Q: What does PET-MAD-S 1.6 (machine-learned potential) give for ZrRuSi (P2₁/m)?
A: The formation energy is -0.94 eV per atom.

Task: estimate the ωB97X result for ZrSnPtS₆ (P3m1) (+0.5% biaxial strain in the (0001) plane).
Answer: calculated band gap 5.82 eV

Task: estimate the r²SCAN result for Ti₂MoPt (P4/mmm) (remark: doubtful).
Answer: mean Fermi velocity 3.397 10⁵ m/s

Task: estimate the HSE06+D3 result for carbon diselenide (P4₂/mnm) (at 2 GPa).
Answer: lattice constant a 5.206 Å, lattice constant c 5.856 Å, density 3.556 g/cm³, mean distance to the nearest neighbour 1.681 Å, shortest distance from C to its first shell of neighbours 1.681 Å and longest distance from C to its first shell of neighbours 1.681 Å

Q: What does HISS+SOC give for C₁₂H₁₂Te₄ (C2/m) (at 4.5 GPa)?
A: The calculated band gap is 0.68 eV.

Task: estimate the rev-vdW-DF2 result for Pb2FeMoO6 (P4/mmm).
Answer: net magnetic moment 0.33 μB per atom

Q: What does HSE06 give for trirutile-type lithium hexafluorotitanate (at 9 GPa)?
A: The calculated band gap is 6.81 eV.

Task: estimate the PET-MAD-S 1.6 (machine-learned potential) result for NaSrHgBi (F-43m) (-4.5% biaxial strain in the (001) plane, other dimensions held).
Answer: energy relative to the unstrained cell 25.67 meV/atom and mean in-plane stress, positive in tension -3.188 GPa

Task: estimate the rVV10 result for C4H6N2Te2Ge (Pmmn) (at 3 GPa) (remark: without LO-TO splitting).
Answer: highest zone-center phonon frequency 3080 cm⁻¹

Q: What does MACE-MPA-0 (machine-learned potential) give for Cd₃SbBr₃ (Pm) (on the lattice of Cd3SbI3)?
A: The shear modulus (Hill average) is 4.06 GPa, the Young's modulus (Hill average) is 10.37 GPa, the Poisson's ratio (Hill average) is 0.277, the longitudinal speed of sound in a polycrystal is 1.859 km/s, the transverse speed of sound in a polycrystal is 1.032 km/s and the elastic Debye temperature is 97.31 K.

Task: estimate the SevenNet-l3i5+D3(BJ) (machine-learned potential) result for NICl6 (P-421m) (remark: without LO-TO splitting).
Answer: highest zone-center phonon frequency 606 cm⁻¹

Task: estimate the PBEsol result for PbSi₂Ge₃ (F222).
Answer: volume 24.3 Å³ per atom

Q: What does MS1 give for Au₈In₂Sb (C2/m)?
A: The density of states within about 0.4 eV of the Fermi level is 0.324 states/eV per atom.

In experiments on Cu2FeSnS4 (P-42m), the volume is 19.84 Å³/atom (diffraction).
Task: estimate the PET-OMat-S (machine-learned potential) result for Cu2FeSnS4 (Fmm2).
Answer: volume 20.0 Å³ per atom

Q: What does PBEsol give for Zr₂CrMnCo₂ (Cmcm) (-1.5% biaxial strain in the (100) plane) (remark: doubtful)?
A: The density of states within about 0.4 eV of the Fermi level is 1.197 states/eV per atom, the spin polarisation near the Fermi level is -5.18 %, the largest spin moment on one atom is 1.379 μB, the energy relative to the unstrained cell is 7.142 meV/atom and the mean in-plane stress, positive in tension is -5.666 GPa.

Task: estimate the AM05 result for HfZrTaO₆ (Cmmm).
Answer: calculated band gap 0.00 eV